DFT results

Compound	Space group	Method	Result	measured
B2 YIr	-	MS2	length of lattice vector a 3.401 Å	a = 3.4 Å (diffraction)
Co2Si	Pnma, orthorhombic	GGA-PBEsol	volume per atom 10 A^3/atom	volume 10.89 Å³/atom (diffraction)